## Cu2Hg2MgSr in P-3m1, trigonal
PET-OMAD-S (machine-learned potential) results
Voigt–Reuss–Hill shear modulus: 21.77 GPa
Hill-averaged Young's modulus: 57.89 GPa
elastic stiffness coefficient c11: 107.0 GPa
elastic stiffness coefficient c12: 63.93 GPa
elastic stiffness coefficient c13: 30.72 GPa
elastic stiffness coefficient c33: 70.16 GPa

## SrAg4P2 in R-3m
PET-OMat-S (machine-learned potential) results
lowest zone-center optical phonon frequency (negative if imaginary): 44.54 cm⁻¹

## germanium in Cmcm, orthorhombic
rVV10 results
average DOS within approximately ±0.2 eV of the Fermi level: 0.476 states/eV per atom
mean carrier speed at the Fermi energy: 12.93 10⁵ m/s

## As2B4PSb in Pmm2, orthorhombic
PET-OMat-S (machine-learned potential) results
remark: without LO-TO splitting
top zone-centre optical mode: 709 cm⁻¹

## Mg2SeTe in R-3m, rhombohedral
WC results
elastic stiffness coefficient c13: 31.07 GPa
elastic stiffness coefficient c33: 97.56 GPa
elastic stiffness coefficient c44: 38.36 GPa
ν (Hill average): 0.223
longitudinal acoustic velocity (polycrystalline average): 4.737 km s⁻¹
isotropic aggregate VS: 2.827 km s⁻¹

## BeZn4SSe4 in R3m
DFT (r2SCAN) results
mean atomic volume: 21.0 Å³/atom

## Cd3Zn3S2Te4 in P3m1
evGW0@r2SCAN results
computed lowest direct band-gap energy E_dir: 1.103 eV

## CoGe2NiSi2 in R3m, rhombohedral
DFT (r2SCAN) results
formation energy per atom: -0.22 eV per atom

## AgCs4O2RbTe in P4/mmm, tetragonal
r2SCAN+D4 results
ω_max(Γ) of the simulation cell: 513.2 cm⁻¹
mixing enthalpy with respect to P4/mmm Cs5AgO2Te and P4/mmm Rb5AgO2Te: 7.412 meV/atom

## Cd7S2Te5 in R3m, rhombohedral
DFT (PBEsol) results
Voigt–Reuss–Hill shear modulus: 14.56 GPa
Hill-averaged Young's modulus: 39.39 GPa
elastic stiffness coefficient c11: 67.64 GPa
elastic stiffness coefficient c12: 33.79 GPa
elastic stiffness coefficient c13: 31.19 GPa
elastic stiffness coefficient c33: 74.75 GPa

## CaMn2P2 in I4/mmm
PBEsol+SOC results
average DOS within approximately ±0.4 eV of the Fermi level: 0.768 states/eV per atom
maximum spin magnetic moment on a single atom: 1.022 Bohr magnetons
maximum on-site orbital magnetic moment (absolute value): 0.011 Bohr magnetons
observed: CaMn2P2 (P-3m1): ordered moment 4.2 μB (for Mn, give or take 0.5, at a low temperature, by neutron diffraction, on a single crystal)

## AgGeS2Se in C2/m, monoclinic, biaxial ε∥ = -1.5%, (001) plane
rVV10 results
remark: without LO-TO splitting
top zone-centre optical mode: 374 cm⁻¹

## Ag3Pt in Pm-3m, cubic
OFR2 results
average DOS within approximately ±0.2 eV of the Fermi level: 0.322 states/eV per atom
mean carrier speed at the Fermi energy: 8.906 10⁵ m/s

## AlBeInSe3Te in P1, triclinic, pressure: 6 GPa
r2SCAN+D3(BJ)-ATM results
lowest zone-center optical phonon frequency (negative if imaginary): 69.35 cm⁻¹
mean electronic dielectric constant ε∞: 6.962
static refractive index n(0) averaged over directions: 2.639

## fluorite-type platinum dialuminide, +1.2% uniaxial deformation along [111]
MEAM (force field) results
mean atomic volume: 17.7 Å³/atom
observed: unstrained PtAl2 (Fm-3m): volume 17.20 Å³/atom (diffraction)

## AlAs2B2P in Imm2, orthorhombic, +1% uniaxial deformation along [010]
hybrid DFT (HSE06) results
computed lowest direct band-gap energy E_dir: 2.039 eV